Crystal & Space group & Functional & Result & lab value \\
\hline
Ag3SbS3 & P21/c & r²SCAN & volume per atom 22.2 Å3/atom & volume = 21.49 Å³/atom (diffraction) \\
La3Mg2Ag & P4/mmm & r²SCAN & imaginary part of the interband dielectric function at 0.5 eV 56; imaginary part of the interband dielectric function at 0.75 eV 38; imaginary part of the interband dielectric function at 1 eV 31; imaginary part of the interband dielectric function at 1.25 eV 30; imaginary part of the interband dielectric function at 1.5 eV 25; imaginary part of the interband dielectric function at 2 eV 14 & - \\